sodium zinc orthosilicate in No. 7 was studied in HISS, where its calculated HISS band gap equals 6.08 eV and its calculated smallest vertical gap relative to the band gap E_g, both from HISS equals 0.20 eV.

Within HISS, BaSn3O4 in P-62c is found to have a calculated HISS band gap of 2.88 eV and a calculated smallest vertical gap relative to the band gap E_g, both from HISS of 0.00 eV.

As2CdK4 in No. 166 was studied in HISS, where its calculated HISS band gap equals 1.43 eV and its calculated smallest vertical gap relative to the band gap E_g, both from HISS equals 0.08 eV.

Within HISS, GeInS3 in No. 162 is found to have a calculated HISS band gap of 2.33 eV and a calculated smallest vertical gap relative to the band gap E_g, both from HISS of 0.78 eV.

When CdIn2Te4 (I-4) is measured, the band gap is 1.26 eV. defect chalcopyrite cadmium indium telluride was studied in HISS, where its calculated HISS band gap equals 1.93 eV and its calculated smallest vertical gap relative to the band gap E_g, both from HISS equals 0.00 eV.

GeSe4Zn2 in No. 121 was studied in HISS, where its calculated HISS band gap equals 2.93 eV and its calculated smallest vertical gap relative to the band gap E_g, both from HISS equals 0.00 eV.

In the lab, SnO2 (P42/mnm) shows a band gap of 3.5 eV (rutile). rutile stannic oxide in No. 136 was studied in HISS, where its calculated HISS band gap equals 4.02 eV and its calculated smallest vertical gap relative to the band gap E_g, both from HISS equals 0.00 eV.

Within HISS, sinnerite (As4Cu6S9) is found to have a calculated HISS band gap of 1.33 eV and a calculated smallest vertical gap relative to the band gap E_g, both from HISS of 0.02 eV.

Within HISS, Zn4OTe3 in P-43m is found to have a calculated HISS band gap of 0.58 eV and a calculated smallest vertical gap relative to the band gap E_g, both from HISS of 0.00 eV.

In the lab, Cu2MgSnS4 (I-42m) shows a band gap of 1.6 eV. Within HISS, stannite copper magnesium tin sulfide is found to have a calculated HISS band gap of 2.03 eV and a calculated smallest vertical gap relative to the band gap E_g, both from HISS of 0.00 eV.